DFT-r2SCAN run on ScCo₄Sn [F4̄3m, #216] finished: formation energy = -0.19 eV/atom
r2SCAN+rVV10 run on CsKEu2Sb2 [P4mm] finished: mean atoms-in-molecules (AIM) charge on Cs = 0.67 e, mean atoms-in-molecules (AIM) charge on K = 0.77 e, mean atoms-in-molecules (AIM) charge on Eu = 1.21 e, mean atoms-in-molecules (AIM) charge on Sb = -1.93 e
DFT-r2SCAN run on La₉In₂Ga [P4/mmm, #123] finished: Fermi-level density of states = 1.27 per eV per atom
r2SCAN+U run on Mn3ReO6 [P1] finished: mean atoms-in-molecules (AIM) charge on Mn = 1.57 e, mean atoms-in-molecules (AIM) charge on Re = 2.78 e, mean atoms-in-molecules (AIM) charge on O = -1.25 e
DFT-r2SCAN run on CoPt2Cu [P4/mmm] finished: magnetization M = 0.67 μ_B/atom
DFT-r2SCAN run on ReP₃ [Pnma, #62] finished: slope of E_g versus pressure = 1.8 meV/GPa, calculated hydrostatic deformation potential of the gap (dE_g/dlnV) = -0.32 eV, calculated direct-gap volume deformation potential a_V = -0.32 eV, bulk modulus B = 178 GPa
DFT-HSE06 run on Sr2MnO3Br [P4/nmm] finished: calculated band gap E_g = 0.72 eV
DFT-HSE06 run on α-magnesium silver antimonide finished: calculated band gap E_g = 0.30 eV [observed: band gap = 0.16 eV (estimate from experiment)]
DFT-HSE06 run on TlLa2ScO6 [P21/c] finished: calculated E_g (direct) = 4.67 eV, calculated E_gap with SO coupling = 4.20 eV, calculated spin-orbit-corrected direct band-gap energy = 4.67 eV
r2SCAN+rVV10 run on Bi₃SnSe₆ [P2₁/m, #11], 119Sn Mössbauer spectrum finished: Sn Mössbauer shift δ (w.r.t. CaSnO₃ or SnO₂) = 2.68 mm/s, QS(Sn) = -0.18 mm/s, tin electric field gradient (V_zz) = 2.06 ×10²¹ V/m², asymmetry parameter of the electric field gradient at Sn = 0.66
DFT-r2SCAN run on CoRh₂Pd [R3m, #160] finished: volume per atom = 13.5 Å³ per atom
DFT-r2SCAN run on Ga₂MoO₆ [P4₂/mnm, #136] finished: gallium electric field gradient (V_zz) = -0.40 ×10²¹ V/m², asymmetry parameter of the electric field gradient at Ga = 0.80, magnitude of the Ga quadrupole coupling constant = 1.66 MHz, highest nuclear quadrupole resonance frequency of gallium = 0.913 MHz, molybdenum electric field gradient (V_zz) = 3.35 ×10²¹ V/m², asymmetry parameter of the electric field gradient at Mo = 0.94
r2SCAN+rVV10 run on Y₂SnI₂ [P3̄m1, #164] finished: mean Y Bader volume = 17.2 Å3, mean Sn Bader volume = 42.8 Å3, mean I Bader volume = 48.9 Å3
DFT-r2SCAN run on NbZn₃Ga₃ [R3̄m, #166] finished: niobium electric field gradient (V_zz) = -1.27 ×10²¹ V/m², asymmetry parameter of the electric field gradient at Nb = 0.00, magnitude of the Nb quadrupole coupling constant = 9.79 MHz, highest nuclear quadrupole resonance frequency of niobium = 1.63 MHz, zinc electric field gradient (V_zz) = -8.20 ×10²¹ V/m², asymmetry parameter of the electric field gradient at Zn = 0.55
DFT-r2SCAN run on W₃Mo₅ [Pmm2, #25] finished: Drude plasma frequency = 7.73 eV, Fermi-surface rms average of v_F = 8.63 ×10⁵ m/s, ρ_0λ product = 7.49 ×10⁻¹⁶ Ω m², lowest plasma frequency ω_p = 7.67 eV, Drude plasma energy (maximum over directions) = 7.84 eV, resistivity scaling figure of merit ρλ for the best axis = 7.24 ×10⁻¹⁶ Ω m²
DFT-r2SCAN run on Y₃PdIn₃Ge₂ [P6̄2m, #189] finished: Drude plasma frequency = 3.16 eV, Fermi-surface rms average of v_F = 4.43 ×10⁵ m/s, ρ_0λ product = 23.4 ×10⁻¹⁶ Ω m², lowest plasma frequency ω_p = 2.88 eV, Drude plasma energy (maximum over directions) = 3.28 eV, resistivity scaling figure of merit ρλ for the best axis = 22.3 ×10⁻¹⁶ Ω m²
r2SCAN shifted to the HSE06 gap run on Pd(SeO₃)₂ [P2₁/c, #14] finished: direct-transition absorption onset at α = 1 × 10⁴ cm⁻¹ = 3.00 eV, calculated blueshift of the absorption onset from the bandgap = 0.17 eV, direct-transition absorption onset at α = 10 × 10⁴ cm⁻¹ = 3.29 eV, direct absorption coefficient at 589 nm = 0.00 per μm, ideal solar conversion efficiency of a 0.5 micron thick PV cell without phonon-assisted absorption = 4.6 %
DFT-r2SCAN run on La₂Pt₄Si₃Sb [P4̄m2, #115] finished: volume per atom = 19.4 Å³ per atom
DFT-r2SCAN run on Ta₂Nb₂Pd [I4/mmm, #139] finished: Ta 5d electron count per atom (filled states) = 3.8, centroid of the occupied Ta 5d PDOS (E_F = 0) = -2.34 eV, Nb 4d electron count per atom (filled states) = 4.3, centroid of the occupied Nb 4d PDOS (E_F = 0) = -1.97 eV, Pd 4d electron count per atom (filled states) = 9.1, centroid of the occupied Pd 4d PDOS (E_F = 0) = -4.26 eV
DFT-r2SCAN run on LaSc₂Ag₂Sn₂ [R3̄m, #166] finished: magnitude of the Sc quadrupole coupling constant = 2.75 MHz, highest nuclear quadrupole resonance frequency of scandium = 0.589 MHz, silver electric field gradient (V_zz) = -2.57 ×10²¹ V/m², asymmetry parameter of the electric field gradient at Ag = 0.00, tin electric field gradient (V_zz) = -8.17 ×10²¹ V/m², asymmetry parameter of the electric field gradient at Sn = 0.00
r2SCAN+U run on Ni2V2O7 [C2/m] finished: maximum spin moment within an atomic sphere = 1.70 Bohr magnetons
DFT-r2SCAN run on Mg2RuZn3 [R-3m] finished: G-modulus = 49.2 GPa, elastic modulus = 127 GPa, Poisson coefficient = 0.29, volumetric mass density = 6.09 g/cc, bulk modulus B = 100 GPa, A^U = 0.50
r2SCAN+rVV10 shifted to the HSE06 gap run on Ba₂CdBiSb [Cmc2₁, #36] finished: n_a(589 nm) = 4.03, refractive index n along [010] at λ = 589 nm = 4.29, refractive index along the c axis at 589 nm = 4.21
r2SCAN + SOC run on TlHg₃Sb₂Br₃ [Pbcm, #57] finished: SOC-induced valence-band spin splitting = 0.00 meV, valence-band spin-splitting coefficient α = 0.00 eV Å, spin splitting of the conduction band = 0.00 meV, coefficient α of the linear-in-k spin splitting in the conduction band = 0.00 eV Å